First-principles data

| Crystal | Symmetry | Functional | Remark | Result | experimental value |
|---|---|---|---|---|---|
| AgSrAs | P63/mmc | DFT-PBE | - | net magnetization 0.00 Bohr magnetons per atom | - |
| L12 InPt3 | - | DFT-PBE | - | cell volume per atom 16.6 A^3/atom | volume 15.86 Å³/atom (diffraction) |
| ZrHfO4 | P-4m2 | DFT-r2SCAN | - | ρ 8.25 g/cm³; E_compound − E_competing phases 38 meV atom⁻¹; energy of cohesion 7.64 eV per atom | - |
| 4H-SiC grown at T = 1600 °C with anion share 1 and doped with B to 10^20.15 cm^-3 | - | VASP (PBEsol with hybrid band edges) | in holes, at the solubility limit | log₁₀ of the upper limit on doping in cm⁻³ 16.23 | - |
| Lu9Na5K4O18 | P31m | DFT-r2SCAN | - | formation enthalpy -3.02 eV per atom | - |
| TiYKO4 | Pnma | DFT-r2SCAN | - | electronic contribution to the dielectric constant from r2SCAN 3.37 | - |
| Sr3InP3 | Pnma | DFT-r2SCAN | - | formation enthalpy -1.16 eV per atom | - |
| CuAlS2, doped with 10^18.5 cm⁻³ Zn, grown at 600 °C with anion share 0.7 and copper share 0.6 | - | Our DFT code (r2SCAN) | - | log10 of the solubility limit in cm⁻³ 20.38; supersaturation expressed as a chemical potential difference -0.415 eV | - |